Calculations on TaTiYO<sub>6</sub> (space group P2<sub>1</sub>/c) with DFT (r2SCAN) yield a formation energy from the elements of -3.49 eV per atom.
Calculations on SrCdO2 (space group P63mc) with DFT (r2SCAN) yield an average volume per atom of 17.0 A^3/atom.
Calculations on Na2Sr2Ti4VSi2O16(PO4) (space group P1) with DFT (r2SCAN) yield a magnetization M of 0.00 μ_B/atom.
With hybrid DFT (HSE06), we obtain for Sc2O2S (space group P63/mmc) a computed smallest direct gap of 3.77 eV.
Calculations on Zn<sub>3</sub>Li<sub>2</sub>SiAs<sub>4</sub> (space group I-42m) with hybrid DFT (HSE06) yield a computed smallest direct gap of 1.44 eV.
With DFT (r2SCAN), we obtain for Ir<sub>2</sub>KB<sub>2</sub> (space group I4/mmm) an unscreened plasma frequency ω<sub>p</sub> from the r²SCAN functional of 3.70 eV, a line resistivity at 8 nm linewidth and 300 K (square cross-section, r2SCAN) of 26.8 μΩ cm, a resistivity due to phonon scattering at 77 K, calculated with Ziman's formula of 3.15 μΩ cm, a r2SCAN phonon-limited TCR at room temperature of 0.42 % per K, an electron transport lifetime τ<sub>tr</sub> at room temperature (Drude model, r2SCAN) of 13.4 fs and a resistivity ratio of the least conductive to the most conductive direction at the r2SCAN level of 11.30.
Calculations on Cd<sub>5</sub>AgNa<sub>2</sub> (space group I4/mmm) with DFT (PBEsol) yield a clean-limit coherence length of 2370 nm, a λ⟨ω²⟩ of 38 meV², a defect-free London length λ<sub>L</sub> of 32 nm and an ω<sub>log</sub> of 7.2 meV.
With phonons alone in PBEsol, at 300 K, we obtain for antiperovskite SnY<sub>3</sub>C an electron MFP at room temperature of 8.1 nm.
Calculations on AlPd<sub>2</sub>Mg (space group Fm-3m) (wavelength: 633, thickness: 10) with DFT (PBEsol) yield a chroma of 30, an integrated solar absorptance A<sub>sol</sub> of an optically flat surface of 26 %, a visible light transmittance of a 10 nm thick film of 59 % and an energy width of the hyperbolic regime of 0.00 eV.
With DFT (r2SCAN), we obtain for Be<sub>2</sub>C (space group Fm-3m) a volumetric mass density of 2.47 g/cm^3, a decomposition energy ΔE<sub>d</sub> (compound minus competing phases) of -289 meV/atom and an E<sub>coh</sub> per atom of 5.36 eV per atom. Measurements on Be2C (Fm-3m) find a density of 2.42 g/cm³ and a cohesive energy of 5.12 eV per atom (cubic, atomization energy from thermochemical data at 298 K).
With r²SCAN+D3, we obtain for BaN2 (space group Pnma) an average volume per atom of 18.3 A^3/atom. Experiment gives BaN2 (C2/c) a volume of 18.37 Å³/atom (295 K, diffraction).
With DFT (r2SCAN), we obtain for K2Li3AlSe4 (space group C222) a volumetric mass density of 3.07 g/cm^3, a decomposition energy ΔE<sub>d</sub> (compound minus competing phases) of -27 meV/atom and an E<sub>coh</sub> per atom of 3.44 eV per atom.